Computed values

Ni₆Cd₂B in Fm-3m, no. 225 by PBEsol => ΔHf -0.10 eV atom⁻¹
LaO(O₂) in Cmcm, no. 63 by r2SCAN => ΔHf -2.30 eV atom⁻¹
Co₃PtO₆ in R3, no. 146 by r2SCAN => ΔHf -1.03 eV atom⁻¹
CdAlPS in Pmm2 by r²SCANh => ΔHf -0.80 eV atom⁻¹
Na3Fe2O5 in P1 by r²SCAN+U => ΔHf -1.67 eV atom⁻¹
LaZr₂F₁₁ in Ibam, no. 72 by PBE0 => ΔHf -4.08 eV atom⁻¹
ReTc3 in P63/mmc by r2SCAN => ΔHf 0.00 eV atom⁻¹
LiCoO₂ in Pmmn, no. 59 by r2SCAN => ΔHf -1.67 eV atom⁻¹ [lab value: LiCoO2 (R-3m): formation enthalpy = -679.6 kJ/mol (powder, 300 K)]
Tl₅Pd₂F₁₃ in I4/mmm, no. 139 by r2SCAN => ΔHf -1.82 eV atom⁻¹
Na₂Si₃O₇·H₂O in P2₁/c, no. 14 by r²SCAN+rVV10 => ΔHf -2.48 eV atom⁻¹
BaIr₂Se₄ in P2/m, no. 10 by r²SCAN+rVV10 => ΔHf -0.82 eV atom⁻¹
ScRh2Sn2 in Pmmn by r2SCAN => ΔHf -0.77 eV atom⁻¹
CaCuO₂ in Cmmm, no. 65 by r2SCAN => ΔHf -1.95 eV atom⁻¹
BCl₃ in P6₃/m, no. 176, spin-unpolarized by r²SCAN+rVV10 => ΔHf -1.17 eV atom⁻¹
collapsed tetragonal CaFe2As2 in I4/mmm, no spin by r2SCAN => ΔHf -0.39 eV atom⁻¹
Fe2GaGeN4 in I-4 by r2SCAN => ΔHf -0.22 eV atom⁻¹
antifluorite K₂Te by r²SCAN0 => ΔHf -1.28 eV atom⁻¹
MnB₂O₄ in I-4, no. 82 by r²SCAN+U+rVV10 => ΔHf -2.48 eV atom⁻¹
KYbMn2O6 in Cmmm by r2SCAN => ΔHf -2.33 eV atom⁻¹
CoBe5 in F-43m by PBE => ΔHf -0.19 eV atom⁻¹
TaOsGe in Ima2 by r2SCAN => ΔHf -0.24 eV atom⁻¹
LiMnVF6 in P312 by PBE => ΔHf -2.68 eV atom⁻¹
Na₂Li₃Mn₃O₈ in P-4, no. 81 by r²SCAN+U => ΔHf -1.88 eV atom⁻¹
CoPtO₃ in C2/m, no. 12 by r²SCAN+U => ΔHf -0.93 eV atom⁻¹
BaAgP in P6₃/mmc, no. 194 by HSEsol => ΔHf -0.86 eV atom⁻¹
CuFeF4 in C2/m by r2SCAN => ΔHf -2.15 eV atom⁻¹
Fe₄Co₃Ni in R-3m, no. 166 by r2SCAN => ΔHf -0.10 eV atom⁻¹
NiPtAl₃ in P-3m1, no. 164 by r2SCAN => ΔHf -0.86 eV atom⁻¹
Mn7S2Cl10 in P-3m1 by r²SCAN+U+rVV10 => ΔHf -1.52 eV atom⁻¹
NaAsTe2 in Cc by r2SCAN => ΔHf -0.44 eV atom⁻¹
Li₄BeTeI₄ in P3m1, no. 156 by r2SCAN => ΔHf -1.14 eV atom⁻¹
CaMg₂N₂ in P-3m1, no. 164 by r²SCANh => ΔHf -0.97 eV atom⁻¹